Calculated properties

With PBE+D3(BJ), we obtain for beta-BiI (+1.5% [100] uniaxial strain) an effective mass of electrons of 0.16 mₑ. In experiments on BiI (C2/m), the electron mass is 0.15 m_e (2.6e+18 carriers per cm³, in the basal plane, Shubnikov-de Haas cyclotron mass).
Calculations on AlI₂NbP₂ (P2/m) with PBE+D3(BJ) yield a volume per atom of 24 Å^3/atom.
Calculations on Ge2Si5 (R3m) with GGA-PBE yield a formation energy per atom of 0.0 eV per atom.
With GGA-PBEsol, we obtain for Cu2NCl (C2) (on the lattice of Cu2NBr) (remark: doubtful) a near-Fermi-level density of states (DOS, window half-width ≈ 0.2 eV) of 0.270 states/eV per atom.
Calculations on a free-standing 2D crystal of MoSSe with GGA-PBEsol yield an in-plane ⟨Y2D⟩ of 120.9 N/m.
Calculations on Ti3Al (P63/mmc) with revPBE yield a theoretical electronic band gap of 0.0 eV. Experimentally, it has a band gap of 0 eV (metallic, no gap).
With GGA-PBE, we obtain for BaO₆PbZr₂ (Pmm2) (-3.6% uniaxial deformation along [100], cell otherwise fixed) (remark: doubtful) an effective mass of electrons of 0.70 mₑ.
With r²SCAN+SOC, we obtain for HfZrMo4N6 (P312) (+0.5% biaxial strain in the (0001) plane) a near-Fermi-level density of states (DOS, window half-width ≈ 0.4 eV) of 0.302 states/eV per atom.
Calculations on Ag₇In₅ (Imm2) (+0.8% [100] uniaxial strain) with GGA-PBEsol (remark: doubtful) yield an elastic strain energy of 0.228 meV/atom.
Calculations on AuFeGa₂ (P4/mmm) with GGA-PBEsol yield a volume per atom of 14 Å^3/atom.
With DFT-LDA, we obtain for MgS₂Sn (P4mm) a theoretical electronic band gap of 0.6 eV.
With r²SCAN+D3(BJ), we obtain for S₇SeW₄ (Cm) (under biaxial strain of -3% in the (100) plane, other dimensions fixed) a mean nearest-neighbour (NN) spacing of 2.394 angstrom, a shortest center-to-vertex distance in the Se coordination polyhedron of 2.505 angstrom and a longest Se–X distance (X = first-shell neighbor) of 2.507 angstrom.
With GGA-PBE, we obtain for M'-type O₄TaY a smallest separation between any tantalum atom and another atom of 1.886 angstrom.
With GFN1-xTB (tight binding), we obtain for Pt₃Se₁₀Ti₂ (P-3m1) (biaxial ε∥ = +1.2%, (0001) plane) a near-Fermi-level density of states (DOS, window half-width ≈ 0.4 eV) of 0.841 states/eV per atom, an elastic strain energy of 1.202 meV/atom and an average in-plane normal stress (+ tensile, − compressive) of 0.995 GPa.
Calculations on brookite O₂Ti (Pbca) with GGA-PBEsol yield a formation energy per atom of -3.2 eV per atom. Experimentally, it has a formation enthalpy of -941.8 kJ/mol (brookite, 298 K).
Calculations on CeFe₂LaSi₂ (P4mm) with GGA-PBEsol yield a formation energy per atom of -0.6 eV per atom.